Simulation summary

Task: estimate the r2SCAN result for Be3Hg3SeTe5 (P3m1) (+1% uniaxial strain along [0001]).
Answer: volume 27.9 Å³/atom

Q: What does LDA give for MgHg2SSe2 (P3m1) (remark: doubtful: it includes the strain energy of another functional's geometry)?
A: The formation energy is -0.51 eV/atom.

Task: estimate the r2SCAN result for Sn2CuNiPd4 (Pmmm, no. 47).
Answer: volume 15.1 Å³/atom

Task: estimate the vdW-DF result for PdSnSe3 (C2/m).
Answer: hole mass (harmonic mean over directions) 1.117 m_e

Task: estimate the PBEsol result for Au2CdZn (P4/mmm) (started as Cmmm) (remark: doubtful).
Answer: mean Fermi velocity 14.02 10⁵ m/s and energy relative to the P4/mmm structure 45.76 meV/atom

Task: estimate the SevenNet-l3i5 (machine-learned potential) result for Zn4HgS2Se3 (R3m, no. 160) (-1.6% (10-10) biaxial strain).
Answer: energy relative to the unstrained cell 3.431 meV/atom and mean in-plane stress, positive in tension -1.471 GPa

Q: What does DD-RSH-CAM give for C8H12O4 (P-1, no. 2)?
A: The theoretical band gap is 8.04 eV.

Task: estimate the SOGGA result for Ni9YLa2 (R-3m, no. 166).
Answer: density of states within about 0.4 eV of the Fermi level 1.013 states/eV per atom

Task: estimate the r2SCAN+D3(BJ) result for CBrN (I4mm, no. 107) (remark: without LO-TO splitting).
Answer: highest zone-center phonon frequency 2240 cm-1
Experimentally, CBrN (Pmmn) has a highest zone-centre phonon of 2190 cm⁻¹ (polycrystal, 78 K, Raman).

Task: estimate the MACE-MPA-0 (machine-learned potential) result for Ni5Li (P-62m, no. 189).
Answer: volume 11.0 Å³/atom

Q: What does GFN1-xTB (tight binding) give for Mo3TaSe8 (P-6m2, no. 187) (+1.6% (0001) biaxial strain) (remark: doubtful: it relaxed to a cell whose proportions differ from the given one's by over 8%)?
A: The volume is 20.4 Å³/atom.

Q: What does MS2 give for rubidium ferrate (Cmcm, no. 63) (AFM, alternating (001) planes)?
A: The net magnetic moment is 0.00 μB/atom.

Task: estimate the PBEsol result for SnNi2Rh (P4/mmm, no. 123).
Answer: net magnetic moment 0.11 μB/atom

Task: estimate the r2SCAN+D3(BJ)-ATM result for CuPdHf (I4mm, no. 107) (-0.5% (110) biaxial strain).
Answer: density of states within about 0.2 eV of the Fermi level 0.357 states/eV per atom, mean Fermi velocity 5.366 10⁵ m/s, energy relative to the unstrained cell 0.944 meV/atom and mean in-plane stress, positive in tension -1.915 GPa

Task: estimate the r2SCAN result for SnGeSeTe (R3m, no. 160).
Answer: density 5.867 g/cm³ and mean distance to the nearest neighbour 2.829 Å

Task: estimate the MS0 result for SnPbS2 (Amm2, no. 38) (+0.5% (001) biaxial strain).
Answer: mean electron effective mass 0.22 m_e